Calculated properties

DFT-PBE run on CsCl-type BeCo, (1 1 0)-oriented surface, t_film = 11.0 Å finished: average nearest-neighbor distance ⟨d_NN⟩ = 2.231 Å, slab thickness between the outermost nuclei = 9.232 Å, minimum distance between any two atoms = 2.217 Å
DFT-PBE run on rhombohedral CdSnTe3 (#160) finished: N(E) within ~0.2 eV of E_F = 0.562 states/eV per atom
DFT-PBEsol run on monoclinic H2CdO2 finished: a-axis lattice constant = 6.571 Å, b lattice parameter = 10.05 Å, c-axis length = 3.431 Å [experiment: b = 10.223 Å (X-ray diffraction, on the paper's own axes)]
DFT-PBEsol run on FeB-type titanium monosilicide (#62), (1 0 0)-oriented surface, t_film = 6.5 Å (remark: doubtful: it includes the strain energy of another functional's geometry) finished: surface energy per unit area = 2.51 J/m²
MACE-MPA-0 (machine-learned potential) run on monoclinic ordered In0.5Ga0.5AlO3 (#8), neutral vacancy on the Al sublattice (6-fold site), 30-site supercell, all Δμ = 0 relative to the elemental phases finished: E_f = 11.88 eV
MS2 run on Al2Rh (P4/mmm), neutral Rh interstitial, 24-atom cell finished: N(E) within ~0.4 eV of E_F = 0.337 states/eV per atom
SevenNet-l3i5 (machine-learned potential) run on rhombohedral ScInO3 (#155) finished: bulk modulus K = 163 GPa
PBE0@PBE run on GeSi3 (R3m), (11-20) surface, 5.8 Å film, hydrogen-capped finished: calculated minimum vertical band gap = 2.798 eV
MACE-MPA-0+D3(BJ) (machine-learned potential) run on trigonal ordered In0.5Ga0.5Se (#164), atomically thin sheet, number of layers: 3 finished: cleavage energy E_cl = 0.31 J/m²
DFT-PBEsol run on monoclinic lanthanum tantalate (#15), (0 1 0)-oriented surface, t_film = 17.1 Å finished: VBM depth below vacuum = 6.90 eV
DFT-PBEsol run on pyrite-type silicon diphosphide (#205) finished: N(E) within ~0.4 eV of E_F = 0.138 states/eV per atom
vdW-DF-cx run on tetragonal ordered Ba0.5Sr0.5Si2 (#119) (remark: doubtful: it includes the strain energy of another functional's geometry) finished: heat of formation = -0.50 eV/atom
rSCAN run on WMoSi4 (Cmme), (110) surface, 7.8 Å film (remark: doubtful: it includes the strain energy of another functional's geometry) finished: surface energy per unit area = 2.53 J/m²
DFT-PBE run on TiFeO3 (R3c) finished: a-axis lattice constant = 5.115 Å, c-axis length = 13.82 Å [experiment: a = 5.123, c = 13.76 Å (powder diffraction)]
PET-OMat-S+D3(BJ) (machine-learned potential) run on monoclinic In2GaAs2Sb (#8) finished: mean atomic volume = 28.6 A^3/atom
DFT-PBEsol run on TeSe (C2), (100) surface, 11.0 Å film (remark: doubtful: it includes the strain energy of another functional's geometry) finished: surface energy per unit area = 0.54 J/m²
r2SCAN+D3(BJ) run on monoclinic In3Ga3Se2Te4 (#8), atomically thin sheet, number of layers: 2 (remark: doubtful) finished: electron affinity = 3.97 eV
DFT-r2SCAN run on monoclinic RuCo6 (#12) finished: N(E) within ~0.4 eV of E_F = 0.787 states/eV per atom, spin polarization P close to the Fermi level = -48.20 %, largest on-site spin moment = 1.960 μ_B
SCAN run on trigonal TiSiC2 (#156), Ta on the Ti site (site 2 of 3), on 1 of 9 sublattice sites (remark: doubtful: the moment doesn't fit the electron count, so bands are partly filled on this k-mesh) finished: calculated width of the largest electronic gap close to E_F = 0.588 eV, calculated energy gap between occupied and unoccupied states = 0.000 eV
DFT (LDA) run on A7 antimony, (0001)-oriented surface, t_film = 18.4 Å (remark: doubtful: it includes the strain energy of another functional's geometry) finished: surface energy per unit area = 0.35 J/m²
DFT-PBEsol run on rhombohedral ScIn5N6 (#146), C on the N site (site 3 of 4), on 1 of 12 sublattice sites (remark: doubtful: the moment doesn't fit the electron count, so bands are partly filled on this k-mesh) finished: net spin magnetisation per cell = 0.750 μ_B, largest on-site spin moment = 0.314 μ_B
HSE06@PBE run on m-zirconium dioxide, (0 0 1)-oriented surface, t_film = 7.8 Å finished: VBM depth below vacuum = 8.37 eV
MACE-MPA-0 (machine-learned potential) run on HfTi6N7 (P-1), neutral Ti vacancy (site 2 of 3), 28-atom cell, from the pure elements finished: E_f = 3.40 eV
DFT-PBE run on tetragonal TiNbO4 (#119), (1 0 0)-oriented surface, t_film = 3.9 Å finished: net spin moment = 0.00 μB per atom
PBE+D3(BJ) run on monoclinic Hf3SSe2Te3 (#8), atomically thin sheet, 1-layer (remark: doubtful) finished: work function Φ = 4.69 eV
DFT-PBE run on monoclinic ordered ZnS0.8Se0.2 (#8) finished: calculated electronic band gap = 1.95 eV
DFT-PBE run on rhombohedral ordered Sn0.25Si0.75 (#160), (11-20)-oriented surface, 6.1 Å thick hydrogen-passivated film finished: VBM depth below vacuum = 4.84 eV
DFT (LDA) run on tetragonal TiNbRu2 (#123), (1 1 0)-oriented surface, t_film = 8.7 Å (remark: doubtful: it includes the strain energy of another functional's geometry) finished: surface energy per unit area = 2.74 J/m²
DFT-PBE run on rock-salt strontium selenide (#225) finished: average ε_∞ = 5.185, direction-averaged n(0) = 2.277, optical birefringence (extraordinary minus ordinary) = 0.000 [experiment: electronic permittivity 4.9 (rock-salt), refractive index 2.22 (at 589 nm)]
PET-OMat-S (machine-learned potential) run on rhombohedral ordered Ge0.5Si2Sn0.5C2 (#160) finished: bulk modulus K = 142 GPa
SCAN run on trigonal ordered In0.5Ga0.375Al0.125N (#156), Pb on the In site (site 2 of 4), on 1 of 12 sublattice sites (remark: doubtful: it includes the strain energy of another functional's geometry) finished: ΔE_sub = 2.45 eV
DFT-r2SCAN run on orthorhombic VNbO4 (#22) finished: mean atomic volume = 12.2 A^3/atom